{"formula": "Ti₂P₂TeSe", "sg": "Imm2", "xc": "PBEsol", "lowest zone-center optical phonon frequency (negative if imaginary) [cm⁻¹]": 128.2}
{"formula": "orthorhombic RuB₂", "xc": "PET-OMat-S (machine-learned potential)", "heat of formation [eV per atom]": -0.27}
{"formula": "ordered Ba₀.₇₅Sr₀.₂₅", "sg": "P6̄m2", "xc": "r²SCAN", "remark": "without LO-TO splitting", "top zone-centre optical mode [cm⁻¹]": 78}
{"formula": "Sc₄Nb₄Sn₃Ge", "sg": "I4mm", "xc": "AM05", "remark": "doubtful: it includes the strain energy of another functional's geometry", "heat of formation [eV per atom]": -0.50}
{"formula": "Ta2N", "sg": "P-31m", "xc": "r2SCAN+SOC", "heat of formation [eV per atom]": -1.03, "lab value": "formation enthalpy = -270.7 kJ/mol (298.15 K, combustion bomb calorimetry)"}
{"formula": "ordered In₀.₆₂₅Al₀.₃₇₅Sb", "sg": "Cm", "xc": "MACE-MPA-0 (machine-learned potential)", "heat of formation [eV per atom]": -0.13}
{"formula": "ordered Hg₀.₂Zn₀.₈Te", "sg": "I4̄", "xc": "PET-OMAD-S (machine-learned potential)", "bulk modulus B [GPa]": 47}
{"formula": "Cs3KH4O4", "sg": "P1", "xc": "evGW@r2SCAN", "calculated smallest direct gap [eV]": 6.933}
{"formula": "SrAl₂O₄", "sg": "C2", "case": "under biaxial strain of +1.5% in the (010) plane", "xc": "PET-OMat-S (machine-learned potential)", "volume per atom [Å³ per atom]": 14.5, "lab value": "unstrained SrAl2O4 (P21): volume = 13.71 Å³/atom (diffraction)"}
{"formula": "V₂ZnCu", "sg": "P4mm", "case": "cell parameters taken from V₂AuCu", "xc": "AM05", "near-Fermi-level density of states (DOS, window half-width ≈ 0.2 eV) [states/eV per atom]": 1.030, "avg. Fermi velocity v_F [10⁵ m/s]": 3.183}
{"formula": "Rb₂MgSiS₄", "sg": "I4̄2m", "xc": "r2SCAN+D3(BJ)-ATM+SOC", "volume per atom [Å³ per atom]": 25.0}
{"formula": "NiAu₂CuSn₂", "sg": "Immm", "case": "+2.25% [001] uniaxial strain", "xc": "PET-OMat-S (machine-learned potential)", "remark": "without LO-TO splitting", "top zone-centre optical mode [cm⁻¹]": 176}
{"formula": "AgF", "sg": "P63/mmc", "xc": "HSE06", "remark": "doubtful: it relaxed to a cell whose proportions differ from the given one's by over 8%", "calculated E_g [eV]": 1.59, "lab value": "AgF (rocksalt, Fm-3m): band gap = 2.8 eV (indirect)"}
{"formula": "MgCd2Hg2Te5", "sg": "I-4m2", "xc": "PBEsol", "remark": "without LO-TO splitting", "top zone-centre optical mode [cm⁻¹]": 262}
{"formula": "Sc₃Hf₂AlRh₆", "sg": "Immm", "xc": "v2-sregTM", "near-Fermi-level density of states (DOS, window half-width ≈ 0.4 eV) [states/eV per atom]": 0.592}
{"formula": "Zr2CN", "sg": "P63/mmc", "case": "on the lattice of Nb2CN", "xc": "PBEsol", "calculated E_g [eV]": 0.00}
{"formula": "BaSr₂Ga", "sg": "P4mm", "xc": "PBEsol", "lowest zone-center optical phonon frequency (negative if imaginary) [cm⁻¹]": 48.46, "ρ_ph(300 K) in the ab plane [uOhm cm]": 48.14, "phonon resistivity ρ_ph parallel to c at T = 300 K [uOhm cm]": 73.34, "λ_e-ph": 0.282, "electronic mean free path ℓ at 300 K [nm]": 6.411}
{"formula": "Ba₂Mg₂O₂SeTe", "sg": "P3m1", "xc": "SevenNet-0 (machine-learned potential)", "modulus of rigidity (Hill average) [GPa]": 19.33, "Hill-averaged Young's modulus [GPa]": 51.22, "stiffness matrix element C11 [GPa]": 76.53, "stiffness matrix element C12 [GPa]": 39.84, "stiffness matrix element C13 [GPa]": 35.99, "stiffness matrix element C33 [GPa]": 64.24}
{"formula": "ZnPb₃O₄", "sg": "Pmm2", "xc": "HSE06", "calculated E_g [eV]": 2.51}
{"formula": "Sr₆SSe₃Te₂", "sg": "C2/m", "xc": "PET-OMAD-S (machine-learned potential)", "lowest zone-center optical phonon frequency (negative if imaginary) [cm⁻¹]": 48.82, "κ_l,avg (300 K) [W/m·K]": 3.791, "orientation-averaged phonon thermal conductivity at 300 K for isotopically pure material [W/m·K]": 3.840}
{"formula": "Y₃PdAg₂", "sg": "P3̄m1", "xc": "r2SCAN+SOC", "volume per atom [Å³ per atom]": 22.9}
{"formula": "Ti2MoAl2", "sg": "Amm2", "xc": "HSE06", "calculated E_g [eV]": 0.00}
{"formula": "VGe₂", "sg": "I4/mmm", "xc": "r2SCAN+D3(BJ)-ATM", "calculated E_g [eV]": 0.00}
{"formula": "LaCo₂In₂B", "sg": "P4/mmm", "xc": "PBEsol", "transverse wave speed c_T in a polycrystalline solid [km s⁻¹]": 2.859, "elastic Debye temperature θ_D [K]": 369.1}
{"formula": "TiPd₂O₆", "sg": "P3̄1m", "xc": "HSE06", "calculated E_g [eV]": 2.13}
{"formula": "Y₂MnV₃Al₄C₂", "sg": "Fmmm", "xc": "r²SCAN", "remark": "not the ground state", "volume per atom [Å³ per atom]": 15.6}
{"formula": "Ti2WAu", "sg": "Ama2", "xc": "r²SCAN", "λ_e-ph": 0.408, "electronic mean free path ℓ at 300 K [nm]": 3.516}
{"formula": "FrAgCu₂Se₂", "sg": "C2/m", "case": "(010)-plane biaxial strain: +2%, cell clamped out of plane", "xc": "r2SCAN+D3(BJ)", "strain energy [meV/atom]": 3.233, "mean in-plane stress (negative in compression) [GPa]": 0.783}
{"formula": "Sn2TaSe4Te2", "sg": "C2/m", "case": "+1% biaxial strain in the (001) plane, other dimensions held", "xc": "rVV10", "remark": "without LO-TO splitting", "top zone-centre optical mode [cm⁻¹]": 190}
{"formula": "Cu3PS4", "sg": "Pmn21", "case": "+0.8% biaxial strain in the (001) plane", "xc": "PBEsol", "strain energy [meV/atom]": 1.186, "mean in-plane stress (negative in compression) [GPa]": 1.409}
{"formula": "ilmenite-type MnSnO₃", "xc": "SevenNet-l3i5 (machine-learned potential)", "remark": "not the ground state", "volume per atom [Å³ per atom]": 12.6, "lab value": "volume = 12.02 Å³/atom (diffraction)"}
{"formula": "WTaN2", "sg": "P3m1", "case": "on the lattice of WMoN2", "xc": "PBEsol", "basal-plane resistivity scaling figure of merit (ρ_0λ) [10⁻¹⁶ Ω m²]": 8.982, "ρλ figure of merit for c-axis transport [10⁻¹⁶ Ω m²]": 10.93}